Crystal; Space group; Case; Functional; Remark; Volume [Å³ per atom]; expt.
MgGd2Ge2; P4/mbm; -0.75% uniaxial strain along [001]; DFT (PBE); -; 23.1; unstrained MgGd2Ge2 (P4/mbm): volume = 22.77 Å³/atom (diffraction)
BaLiTeF; P4/nmm; -2.4% biaxial strain in the (110) plane; DFT (PBEsol); -; 23.3; -
RhCo; R-3m; -3% biaxial strain in the (0001) plane; DFT (PBE); -; 12.2; -
trigonal scandium gallium nitride (Sc2GaN3); P-3m1, #164; ε_biax = -1% in the (0001) plane; DFT (PBEsol); -; 10.4; -
tetragonal Ba1 Cd1 F1 P1; P4/nmm, #129; -; DFT-LDA; -; 20.8; -
orthorhombic Al1 B3 N4; Imm2, #44; pressurized to 2 GPa; MACE-MPA-0+D3(BJ) (machine-learned potential); -; 9.4; -
monoclinic I3 P3 Zr2; Pm, #6; -; r2SCAN+D3(BJ); -; 26.8; -
L12 HfRh3; -; -; rSCAN; -; 14.9; volume = 14.96 Å³/atom (diffraction)
tetragonal magnesium zinc oxide (MgZnO2); I4_1/amd, #141; -; rigid-ion Morse (force field); -; 9.3; -
rhombohedral zinc tin oxide (ZnSnO3); R3c, #161; ε_biax = -3.6% in the (0001) plane; rigid-ion Morse (force field); -; 10.5; -
trigonal Cd6 S1 Se5; P3m1, #156; -; DFT (r2SCAN); -; 28.3; -
tetragonal barium bismuth niobium oxide (Ba2BiNbO6); P4/mmm, #123; -; DFT (PBE); -; 16.3; -
monoclinic Al1 As4 In5 P2; Pm, #6; ε_biax = -1.6% in the (001) plane; PET-MAD-S 1.6 (machine-learned potential); -; 25.9; -
rhombohedral indium gallium phosphide (In2Ga5P7); R3m, #160; ε_biax = +0.75% in the (0001) plane; DFT (PBE); -; 22.7; -
rhombohedral In2 N1 P1; R-3m, #166; -; DFT (PBEsol); -; 16.3; -
tetragonal barium titanium tin oxide (Ba2TiSnO6); P4mm, #99; ε_biax = +1% in the (001) plane; PET-MAD-S 1.6 (machine-learned potential); -; 13.7; -
tetragonal indium gallium aluminum antimonide (In2GaAlSb4); P-4m2, #115; -; DFT (PBE); -; 33.2; -
InSb-I; -; uniaxially strained by -1.6% along [111]; CHGNet 0.3.0+D3(BJ) (machine-learned potential); -; 35.3; unstrained InSb (F-43m): volume = 33.85 Å³/atom (diffraction)
orthorhombic Al; Fmmm, #69; -; revPBE; -; 18.9; Al (Fm-3m): volume = 16.60 Å³/atom (diffraction)
monoclinic hafnium tungsten oxide (HfWO5); Pm, #6; ε_biax = +2% in the (001) plane; DFT (PBE); -; 14.5; -
CuO; P63mc; -; SevenNet-l3i5 (machine-learned potential); doubtful: it relaxed to a cell whose proportions differ from the given one's by over 8%; 11.7; CuO (C2/c): volume = 10.13 Å³/atom (diffraction)
W7Mo; P-4m2; +0.8% uniaxial strain along [001]; PET-OMAD-S (machine-learned potential); -; 16.0; -
trigonal C1 Ge2 Si3; P3m1, #156; ε_biax = +2% in the (0001) plane; DFT (PBEsol); -; 18.0; -
TiZrC2; P4/mmm; -; PET-OMAD-S (machine-learned potential); -; 11.4; -
orthorhombic AuAg2Sn intermetallic; Ama2, #40; -; SevenNet-l3i5 (machine-learned potential); -; 19.6; -
rhombohedral Co4 Ge1 Si3; R3, #146; -; GFN1-xTB (tight binding); -; 11.6; -
tetragonal Ga4 N1 Sb3; P-4m2, #115; -; DFT-LDA; -; 23.0; -
Na2AlInSi4O12; C2; -; DFT (PBE); -; 11.2; -
orthorhombic zirconium titanium oxide (Zr3TiO8); Amm2, #38; -; SevenNet-l3i5 (machine-learned potential); -; 11.4; -
tetragonal Ge1 S2 Si1 Zr2; P-4m2, #115; ε_biax = +1.6% in the (001) plane; DFT (PBEsol); -; 17.3; -
monoclinic lead zirconium hafnium oxide (Pb2ZrHfO6); Pm, #6; -; DFT (PBEsol); -; 14.3; -
tetragonal tungsten molybdenum boride (WMoB2); I-4m2, #119; -; DFT (PBEsol); -; 10.2; -